Calculated properties

Q: What does r2SCAN+rVV10 with the gap of HSE06, with independent particles give for BeGeAs₂ (I4̄2d, #122)?
A: The max. principal RI (λ = 1550 nm) is 3.33.

Task: estimate the r2SCAN+rVV10 result for Co4Ni3 (R3).
Answer: principal plasma energy ratio ħω_p,mid/ħω_p,max 0.97, solar absorptivity of a planar surface 28 %, LSPR quality factor −ε′/ε″ (λ = 800 nm) 0.73, optical reflectance for 800 nm light 73 % and polarization-dependent reflectance difference (800 nm) 1 points

Q: What does HSE06, on the structure from r2SCAN+U, of the electrons alone, at long wavelengths give for FeTi2O5 (Cmcm)?
A: The refractive index n (HSE06) is 2.250 and the optical birefringence from the HSE06 hybrid functional is 0.100.

Task: estimate the hybrid DFT (HSE06) result for BaTa₂O₆ (barium metatantalate) (Cmcm, #63) (temperature: 300).
Answer: lattice thermal cond. κ_latt ∥ c (T = 300 K, HSE06, Boltzmann eq.) 1.40 W/(m·K)

Task: estimate the perturbation theory (r2SCAN) result for CaMg₂Bi₂ (P3̄m1, #164).
Answer: ε_inf specified in the AMSET settings 10.8

Task: estimate the DFT (r2SCAN) result for the (210) surface of HfCoGe (Pnma).
Answer: electron work function 4.4 eV

Q: What does r2SCAN+rVV10 give for defect chalcopyrite cadmium indium telluride (I4̄, #82)?
A: The net spin moment is 0.0 μB per atom.

Q: What does PBE0 give for Al₂HfO₅ (Cmcm, #63) (remark: without LO-TO splitting)?
A: The highest optical phonon frequency at Γ is 868 cm-1.

Q: What does DFT (r2SCAN) give for YSc₂S₄ (021) (Cmmm, #65)?
A: The specific surface energy is 0.7 J/m^2.

Task: estimate the DFT (r2SCAN) result for Y₉U₅O₂₈ (201) (P1̄, #2).
Answer: specific surface energy 0.9 J/m^2

When K2Te3 (Pnma) is measured, the volume is 38.32 Å³/atom (diffraction).
Task: estimate the r2SCAN+rVV10 result for K₂Te₃ (dipotassium tritelluride) (Pnma, #62).
Answer: V/N 37 Å^3/atom

Q: What does r2SCAN+U give for ZnCrF₅ (P1̄, #2) (remark: the magnetic order is undecided)?
A: The net spin moment is 0.4 μB per atom.

Q: What does DFT (r2SCAN) give for Mg₂VN₃ (Cmc2₁, #36)?
A: The calculated band-gap energy is 2.2 eV.

Q: What does DFT (r2SCAN) give for antiperovskite Mn₃RhN (Pm3̄m, #221)?
A: The D_calc is 7.73 g/cc, the E_hull (compound itself excluded from the hull) is -20 meV per atom, the cohesive energy (E_coh) is 4.50 eV atom⁻¹ and the DOS(EF) is 0.39 per eV per atom.

When Fe2Mo3O12 (P21/c) is measured, the formation enthalpy is -2937 kJ/mol.
Task: estimate the r2SCAN+U+rVV10 result for beta-iron(III) molybdate.
Answer: ΔHf -1.8 eV atom⁻¹

As measured, Na3AgO2 (Ibam) has a volume of 14.68 Å³/atom (diffraction).
Q: What does DFT (r2SCAN) give for Na₃AgO₂ (Ibam, #72)?
A: The V/N is 14 Å^3/atom.